Within PBEsol, K5AgSe3 [P-62m] (+0.75% biaxial strain in the (0001) plane) is found to have an εzz (z normal to the (0001) plane) of -0.015 %.
Within r²SCAN, Bi4PO4Br [C2/m] is found to have a calculated electronic band gap of 0.6 eV.
Within r2SCAN+rVV10, ordered W0.5Mo0.5Se0.75Te1.25 [Pm] (-0.75% biaxial strain in the (001) plane) is found to have a N(E) within ~0.4 eV of EF of 0.244 states/eV per atom.
Within PBEsol, Co2NiGe6 [P-3m1] is found to have a ΔHf of -0.2 eV atom⁻¹.
Within PBEsol, columbite-type tin dioxide (-0.75% uniaxial strain along [100]) (remark: doubtful) is found to have a static dielectric constant of 13. When unstrained SnO2 (cassiterite, P42/mnm) is measured, the static permittivity is 14 (natural mineral grains).
CrVS4 [P2/m] (-4.5% biaxial strain in the (001) plane) was studied in optB88-vdW, where its largest single-site spin moment (m_max) equals 1.312 Bohr magnetons.
CuInAsCl [I212121] (-1% biaxial strain in the (100) plane) was studied in PET-OMat-S (machine-learned potential), where its volume per atom equals 25 A^3/atom.
La2LuScO6 [P-6m2] was studied in LDA, where its volume per atom equals 15 A^3/atom.
Within HSE06+D3(BJ), NaCuO [I4/mmm] (-3.6% biaxial strain in the (001) plane) is found to have a calculated minimum direct energy gap of 2.836 eV.
Within PBEsol, ordered Sc0.25In0.25Al0.5N [P3m1] (at 4.5 GPa) is found to have a volume per atom of 12 A^3/atom.
Within PBE, an isolated sheet of NbWReS6 (-1% uniaxial strain in its plane, at right angles to a shortest lattice vector) is found to have an energy difference ΔE with respect to the unstrained lattice of 1.241 meV/atom and a uniaxial membrane stress (negative in compression) of -1.316 N/m.
Within PBE, beta-tellurium trioxide (at 10 GPa) is found to have a length of lattice vector a of 4.835 angstrom, a unit-cell parameter c of 13.14 angstrom, a ρ of 6.575 g/cm^3, a mean nearest-neighbor separation of 1.929 angstrom, a shortest Te–X distance (X in the first shell) of 1.929 angstrom and a d_max from Te to its first coordination shell of 1.929 angstrom. Experiment gives TeO3 (R-3c) at ambient pressure a = 4.9, c = 13.02 Å (powder X-ray diffraction) and a density of 5.07 g/cm³.
Within PBEsol, Ca2SrTi3O9 [Amm2] is found to have a calculated electronic band gap of 2.1 eV.
Within PBEsol, Cs6CdZnCl10 [I-42m] is found to have an electron band mass of 0.53 m_e.
hcp gold [P63/mmc] (+1% biaxial strain in the (11-20) plane, other dimensions held) was studied in r2SCAN+D4 (remark: doubtful), where its N(E) within ~0.2 eV of EF equals 0.288 states/eV per atom.
4H-silicon carbide [P63mc] (+1% uniaxial strain along [11-20]) was studied in PBEsol, where its average Poisson strain equals -0.156 %.
Within MACE-MPA-0 (machine-learned potential), delta-niobium nitride is found to have a K0 of 335 GPa. Experimentally, it has a bulk modulus of 292 GPa (single crystal, from measured single-crystal elastic constants).
LaScRu2O6 [R3] was studied in PBE, where its ΔHf equals -2.1 eV atom⁻¹.
Within PET-OMat-S (machine-learned potential), delafossite-type copper tantalum nitride is found to have a volume per atom of 13 A^3/atom. Experiment gives it a volume of 12.38 Å³/atom (293 K, diffraction).
Pb2RuNbO6 [I4/m] was studied in PBE, where its length of lattice vector a equals 5.678 angstrom, its unit-cell parameter c equals 8.089 angstrom, its ρ equals 8.971 g/cm^3 and its mean nearest-neighbor separation equals 2.146 angstrom.
Within PBEsol, W3CrN4 [P3m1] (on the lattice of W3MoN4) is found to have a magnetic moment per atom of 0.0 μB/atom.
rock-salt cesium chloride was studied in PBEsol, where its mean electronic dielectric constant ε∞ equals 2.510, its mean long-wavelength refractive index equals 1.584 and its birefringence (ne − no) equals 0.000. In the lab, it shows a refractive index of 1.534 (B1, at 589 nm, high-temperature form). In the lab, CsCl (phase not stated) shows an electronic permittivity of 2.6 (from n squared).
KVTe2 [R3m] was studied in PBEsol, where its ΔHf equals -0.5 eV atom⁻¹.
FeAsS (iron arsenic sulfide) [P21/c] (-2.25% biaxial strain in the (001) plane) was studied in AM05, where its calculated electronic band gap equals 0.7 eV. Experiment gives unstrained FeAsS (P21/c) a band gap of 0.78 eV.
Within r²SCAN, MoHf2C3 [P63mc] (+4.5% uniaxial strain along [11-20]) is found to have a N(E) within ~0.4 eV of EF of 0.613 states/eV per atom.
Within AM05, LaBiAl2O6 [I-42m] (remark: doubtful) is found to have a reciprocal of the direction-averaged inverse hole effective mass of 1.465 m_e.
ordered Sn0.25Ge0.75S [Pm] was studied in LDA (remark: doubtful: it includes the strain energy of another functional's geometry), where its ΔHf equals -0.4 eV atom⁻¹.
AgTiV2O6 [Cm] was studied in rev-vdW-DF2 (remark: doubtful: it includes the strain energy of another functional's geometry), where its ΔHf equals -2.3 eV atom⁻¹.
La4BiSb [Cmmm] was studied in PBE, where its N(E) within ~0.4 eV of EF equals 1.183 states/eV per atom and its energy relative to the ordered I4mm structure equals -0.696 meV/atom.
Within r²SCAN, PbS (lead sulfide) [P63/mmc] is found to have a volume per atom of 27 A^3/atom. In the lab, PbS (Fm-3m) shows a volume of 25.86 Å³/atom (120 K, diffraction).
Within rigid-ion Morse (force field), ordered Ge0.75Si0.25O2 [P2/m] (-1% biaxial strain in the (100) plane) is found to have an energy difference ΔE with respect to the unstrained lattice of 3.197 meV/atom and a mean biaxial stress (tension positive) of -5.662 GPa.
Within WC, PdNi3GeSi3 [Pm] (+1% biaxial strain in the (100) plane) is found to have a N(E) within ~0.2 eV of EF of 0.295 states/eV per atom.